Simulation summary

[r²SCAN] Sn4Ge2S3Te3 (P2/m): unit-cell edge length a = 7.387 angstrom, b-axis length = 4.197 angstrom, cell length c = 10.58 angstrom, crystal density = 5.563 g/cc, mean distance to the closest neighbouring atom = 2.824 angstrom, angle between the a and c axes of the conventional cell = 90.77 deg
[r²SCAN] SrIr2P2 (I4/mmm), ε_[110] = -3%, uniaxial: unit-cell edge length a = 3.892 angstrom, cell length c = 12.17 angstrom, crystal density = 9.627 g/cc, mean distance to the closest neighbouring atom = 2.520 angstrom, shortest Sr–neighbor distance in the first coordination shell = 3.210 angstrom, longest Sr–neighbour distance in the first coordination sphere = 3.612 angstrom
[HSE] Ca4ZnO5 (I4), +1.5% equibiaxial strain in (001): unit-cell edge length a = 7.518 angstrom, cell length c = 4.742 angstrom, crystal density = 3.788 g/cc, mean distance to the closest neighbouring atom = 2.274 angstrom, shortest Zn–neighbor distance in the first coordination shell = 2.068 angstrom, longest Zn–neighbour distance in the first coordination sphere = 2.293 angstrom
[r²SCAN] Pt2Sn3 (P21/m), -1.5% equibiaxial strain in (010): unit-cell edge length a = 6.492 angstrom, b-axis length = 4.042 angstrom, cell length c = 8.660 angstrom, crystal density = 10.94 g/cc, mean distance to the closest neighbouring atom = 2.666 angstrom, shortest Pt–neighbor distance in the first coordination shell = 2.654 angstrom
[r²SCAN] Zn3CdSn4As6Sb2 (P1): unit-cell edge length a = 7.389 angstrom, b-axis length = 7.399 angstrom, cell length c = 8.552 angstrom, crystal density = 5.556 g/cc, mean distance to the closest neighbouring atom = 2.545 angstrom
[r2SCAN+rVV10] GePb8C3 (P3m1): unit-cell edge length a = 3.621 angstrom, cell length c = 27.52 angstrom, crystal density = 9.382 g/cc, mean distance to the closest neighbouring atom = 2.444 angstrom, shortest C–neighbor distance in the first coordination shell = 1.848 angstrom, longest C–neighbour distance in the first coordination sphere = 2.287 angstrom
[r²SCAN] Zr3AlC (Pm-3m): unit-cell edge length a = 4.519 angstrom, crystal density = 5.627 g/cc, mean distance to the closest neighbouring atom = 2.446 angstrom, shortest Zr–neighbor distance in the first coordination shell = 2.259 angstrom, longest Zr–neighbour distance in the first coordination sphere = 2.259 angstrom
[GGA-PBEsol] MoCo2Pt (I4/mmm), at 7.5 GPa: unit-cell edge length a = 4.199 angstrom, cell length c = 5.562 angstrom, crystal density = 13.84 g/cc, mean distance to the closest neighbouring atom = 2.518 angstrom, shortest Mo–neighbor distance in the first coordination shell = 2.518 angstrom, longest Mo–neighbour distance in the first coordination sphere = 2.969 angstrom
[r2SCAN+D3(BJ)] C6H9FO4 (P212121), at 6 GPa: unit-cell edge length a = 6.956 angstrom, b-axis length = 7.655 angstrom, cell length c = 10.49 angstrom, crystal density = 1.952 g/cc, mean distance to the closest neighbouring atom = 1.124 angstrom, shortest H–neighbor distance in the first coordination shell = 0.985 angstrom; vs experimental value: C6H9FO4 (P212121): a = 7.357, b = 8.286, c = 11.789 Å (150 K, diffraction, on the paper's own axes)
[r²SCAN] SrNiCuSi (P63mc), -0.8% uniaxial strain along [11-20]: unit-cell edge length a = 4.062 angstrom, cell length c = 10.61 angstrom, crystal density = 5.241 g/cc, mean distance to the closest neighbouring atom = 2.519 angstrom, shortest Cu–neighbor distance in the first coordination shell = 2.386 angstrom, longest Cu–neighbour distance in the first coordination sphere = 2.457 angstrom
[r²SCAN] Bi2Ge2O7 (C2/m): unit-cell edge length a = 7.331 angstrom, b-axis length = 9.091 angstrom, cell length c = 4.946 angstrom, crystal density = 6.895 g/cc, mean distance to the closest neighbouring atom = 1.854 angstrom, angle between the a and c axes of the conventional cell = 99.40 deg
[r²SCAN] SnGe3Si10 (R3m): unit-cell edge length a = 3.927 angstrom, cell length c = 67.70 angstrom, crystal density = 3.402 g/cc, mean distance to the closest neighbouring atom = 2.387 angstrom